First-principles data

tetragonal MgGeN2 in No. 122 | DFT-PBEsol | computed largest Eg near the Fermi energy 2.570 eV | computed HOMO-LUMO energy gap ΔEHL 2.570 eV [expt.: MgGeN2 (Pna21): band gap 4.28 eV (film, optical transmittance)]
hexagonal CuNi3Co3 (0001) surface in No. 176, 10.0 Å film | DFT-PBEsol | net magnetization 1.0 μ_B/atom
tetragonal ZrLaSi in No. 129 | TPSS | mean density of states in a window of roughly ±0.4 eV centred on EF 1.202 states/eV per atom
BaSr3Au6 in Amm2 | DFT-PBEsol | V/N 27 Å³/atom